DFT results

DFT (r2SCAN) gives Pt substituting for Ag in MgY2Ag in Fm-3m (1 in 8) a lattice constant a of 7.397 Å, a mean distance between the dopant and its 8 nearest neighbours of 3.100 Å and a change in average atomic volume of -1.212 %.

DFT (PBEsol) gives Y2Pt4Al3Sn in C222 a lattice constant a of 5.869 Å, a b-axis length of 5.900 Å and a cell parameter along the c axis of 10.77 Å.

DFT (r2SCAN) gives the $\mathrm{La_{Ba}}$ defect in BaCuGe$_3$ in I4mm (site fraction 1/5) a lattice constant a of 4.557 Å, a cell parameter along the c axis of 10.05 Å, a mean distance between the dopant and its 18 nearest neighbours of 3.437 Å and a change in average atomic volume of -1.507 %.

DFT (r2SCAN) predicts that Na substituting for Ca in SrCa2Zn9 in C2/m (1 in 6) has a lattice constant a of 9.534 Å, a b-axis length of 5.496 Å, a cell parameter along the c axis of 9.159 Å, a mean distance between the dopant and its 16 nearest neighbours of 3.258 Å and a change in average atomic volume of -0.562 %.

DFT (PBEsol) predicts that KHS in R3m has a lattice constant a of 4.918 Å and a cell parameter along the c axis of 9.594 Å.

DFT (r2SCAN) gives the $\mathrm{Ga_{Ge}}$ defect in L21 MnCo$_2$Ge (site fraction 1/8) a lattice constant a of 5.683 Å, a mean distance between the dopant and its 8 nearest neighbours of 2.480 Å and a change in average atomic volume of -0.106 %.

DFT (r2SCAN) predicts that As substituting for Se (site 1 of 5) in a sheet of Ga8Te3Se5 (20% As) has a lattice constant a of 3.937 Å, a b-axis length of 13.53 Å, an out-of-plane distance between the outermost atoms of 4.925 Å, a mean distance between the dopant and its 3 nearest neighbours of 2.421 Å and a change in the in-plane area per atom of 1.460 %.

DFT (r2SCAN) predicts that Cs$_6$Na$_2$Pb$_7$Sb in Cm (intermediate pair configuration) has a lattice constant a of 15.26 Å, a b-axis length of 21.70 Å, a cell parameter along the c axis of 9.564 Å and a minimum distance between the two antimony atoms of 4.247 Å.

DFT (PBEsol) gives aluminum antimonide (AlSb) in P4$_2$/mnm a lattice constant a of 7.499 Å, a cell parameter along the c axis of 4.368 Å, a density of 4.022 g/cc, an average nearest-neighbour interatomic distance of 2.653 Å and a separation of the closest pair of atoms of 2.653 Å. Experimentally, AlSb (cubic, F-43m) has a density of 4.26 g/cm³ (298 K).

DFT (r2SCAN) gives the $\mathrm{Sb_{P}}$ defect in wurtzite indium phosphide in P6$_3$mc (site fraction 1/18) a lattice constant a of 4.193 Å, a cell parameter along the c axis of 6.888 Å, a mean distance between the dopant and its 4 nearest neighbours of 2.756 Å and a change in average atomic volume of 1.790 %.

DFT (r2SCAN) gives the $\mathrm{Ag_{Ni}}$ defect in D019 Ni$_3$In (x_Ag = 16.7%) a lattice constant a of 5.416 Å, a cell parameter along the c axis of 4.288 Å, a mean distance between the dopant and its 12 nearest neighbours of 2.682 Å and a change in average atomic volume of 6.645 %.

DFT (r2SCAN) predicts that the $\mathrm{Cl_{P}}$ defect in Y$_6$SbP$_2$Se$_3$ in P-1 (site fraction 1/6) has a lattice constant a of 4.102 Å, a b-axis length of 8.257 Å, a cell parameter along the c axis of 9.223 Å, a mean distance between the dopant and its 6 nearest neighbours of 3.031 Å and a change in average atomic volume of 0.154 %.

DFT (r2SCAN) predicts that Cd$_5$ZnS$_6$ in Pm has a lattice constant a of 7.105 Å, a b-axis length of 4.085 Å and a cell parameter along the c axis of 10.06 Å.

r2SCAN+D3(BJ) gives 1T-vanadium ditelluride a lattice constant a of 3.696 Å and a cell parameter along the c axis of 6.498 Å. When it is measured, a = 3.689, c = 6.405 Å (CdI2 type).

HSE06+D3 predicts that Al$_2$S$_2$Se in C2/m has a lattice constant a of 20.05 Å, a b-axis length of 3.558 Å, a cell parameter along the c axis of 6.025 Å, a density of 3.051 g/cc, an average nearest-neighbour interatomic distance of 2.286 Å and an angle between the a and c axes of the conventional cell of 93.25 degrees.

DFT (r2SCAN) gives TiRhAs in P31m a lattice constant a of 6.467 Å and a cell parameter along the c axis of 3.730 Å.

DFT (r2SCAN) gives the $\mathrm{Ga_{Si}}$ defect (site 1 of 2) in LaYRh$_4$Si$_4$ in Cmmm (site fraction 1/12) a lattice constant a of 5.786 Å, a b-axis length of 5.788 Å, a cell parameter along the c axis of 10.20 Å, a mean distance between the dopant and its 5 nearest neighbours of 2.477 Å and a change in average atomic volume of 0.714 %.

DFT (r2SCAN) predicts that the $\mathrm{Sn_{Al}}$ defect (site 2 of 2) in ordered In$_{0.75}$Al$_{0.25}$N in P3m1 (x_Sn = 25%) has a lattice constant a of 3.467 Å, a cell parameter along the c axis of 22.54 Å, a mean distance between the dopant and its 4 nearest neighbours of 2.136 Å and a change in average atomic volume of 2.760 %.

DFT (r2SCAN) gives Pb6S5Se in P-3m1 a lattice constant a of 4.251 Å and a cell parameter along the c axis of 20.81 Å.

DFT (r2SCAN) gives Sr$_2$Bi$_2$O$_5$ in P2$_1$/c a lattice constant a of 7.176 Å, a b-axis length of 7.034 Å and a cell parameter along the c axis of 6.306 Å.

DFT (r2SCAN) predicts that La2Rh2Ga in Cmce has a lattice constant a of 5.981 Å, a b-axis length of 10.20 Å, a cell parameter along the c axis of 7.221 Å, a density of 8.342 g/cc, an average nearest-neighbour interatomic distance of 2.710 Å and a mean bond length at the Ga site for 4-fold coordination of 2.553 Å. When La2Rh2Ga (Cmce) is measured, a = 5.925, b = 9.84, c = 7.502 Å (single crystal, 295 K, single-crystal X-ray diffraction, on the paper's own axes).

rVV10 predicts that Sn substituting for Se (site 4 of 4) in NbSe2 in P-6m2 (1 in 24) has a lattice constant a of 3.495 Å, a cell parameter along the c axis of 25.56 Å, a mean distance between the dopant and its 3 nearest neighbours of 3.059 Å and a change in average atomic volume of -0.423 %.

hybrid DFT (HSE06) predicts that the $\mathrm{N_{O}}$ defect (site 7 of 9) in YLuO$_3$ in Cm (site fraction 1/18) has a lattice constant a of 13.85 Å, a b-axis length of 3.445 Å, a cell parameter along the c axis of 8.549 Å, a mean distance between the dopant and its 4 nearest neighbours of 2.240 Å and a change in average atomic volume of 0.633 %.

DFT (r2SCAN) predicts that Hf3GeO8 in I-42m has a lattice constant a of 4.984 Å and a cell parameter along the c axis of 10.44 Å.